compound  symmetry  case  expt.  method  remark  result
Cs2PtP2  Cmcm  -  -  rev-vdW-DF2  -  theoretical widest gap near the Fermi level 0.836 eV; theoretical gap between filled and empty levels 0.836 eV
beta-NbBiO4  -  Fe at the Bi position (7-fold site), 1 in 4  NbBiO4 (P-1): optical gap = 3.36 eV (at an unstated temperature, by diffuse reflectance, on a polycrystal)  HSE06 hybrid DFT  -  theoretical widest gap near the Fermi level 3.264 eV; theoretical gap between filled and empty levels 3.264 eV; net spin moment of the cell 5 μB; largest spin moment on one atom 4.081 μB
α-Gd2NCl3  -  -  -  HSE06 hybrid DFT  -  theoretical widest gap near the Fermi level 4.385 eV; theoretical gap between filled and empty levels 4.385 eV; largest spin moment on one atom 6.859 μB
RuK4N6O12  R-3, no. 148  neutral interstitial Ru, 46-atom cell  -  HSEsol  -  theoretical widest gap near the Fermi level 2.233 eV; theoretical gap between filled and empty levels 2.233 eV
α-GeSe  Pnma, no. 62  -  band gap = 1.08 eV (powder, optical reflectance)  HSE06 hybrid DFT  -  theoretical widest gap near the Fermi level 1.344 eV; theoretical gap between filled and empty levels 1.344 eV
Pb2Cs2STe2  C2/m, no. 12  neutral Cs vacancy, 28-atom cell  -  HSE06 hybrid DFT  -  theoretical widest gap near the Fermi level 1.315 eV; theoretical gap between filled and empty levels 0.000 eV
GaIn3Se4  P-6m2, no. 187  Sb at the Se position (site 1 of 4), 1 in 24  -  r2SCAN+D3(BJ)  -  theoretical widest gap near the Fermi level 0.492 eV; theoretical gap between filled and empty levels 0.000 eV
AlGa2B5N8  R3m, no. 160  -  -  TASK  -  theoretical widest gap near the Fermi level 3.209 eV; theoretical gap between filled and empty levels 3.209 eV
LuYLa2O6  P21/c, no. 14  S at the O position (site 2 of 3), 4.17% S  -  HSE06 hybrid DFT  -  theoretical widest gap near the Fermi level 5.597 eV; theoretical gap between filled and empty levels 5.597 eV
InSc4YN6  P3m1, no. 156  neutral In-on-Sc antisite defect (site 4 of 4), 36-atom cell  -  DFT-LDA  -  theoretical widest gap near the Fermi level 0.582 eV; theoretical gap between filled and empty levels 0.582 eV
Ga3In4As3Sb4  P1, no. 1  P at the As position (next to 4 In), 1 in 6  -  HSE06 hybrid DFT  -  theoretical widest gap near the Fermi level 0.407 eV; theoretical gap between filled and empty levels 0.407 eV
PdTiGe  F-43m, no. 216  neutral Ti-on-Ge antisite defect, 24-atom cell  -  r2SCAN+D3(BJ)-ATM  -  theoretical widest gap near the Fermi level 0.499 eV; theoretical gap between filled and empty levels 0.499 eV
GaZn2LiO4  I-42m, no. 121  Ag at the Zn position, 1 in 8  -  HSE06 hybrid DFT  doubtful: the run may have ended in a false, metastable or unconverged electronic or spin state  theoretical widest gap near the Fermi level 2.035 eV; theoretical gap between filled and empty levels 0.000 eV
Ag2ZnSnS4  I-42m  I substituting for S, 1 in 16  -  HSE06 hybrid DFT  -  theoretical widest gap near the Fermi level 0.774 eV; theoretical gap between filled and empty levels 0.000 eV
La2SrP2N6  P-1, no. 2  -  -  CAM-B3LYP  -  theoretical widest gap near the Fermi level 6.434 eV; theoretical gap between filled and empty levels 6.434 eV
LuBa2SbO6  Fm-3m, no. 225  -  -  HISS  -  theoretical widest gap near the Fermi level 6.455 eV; theoretical gap between filled and empty levels 6.455 eV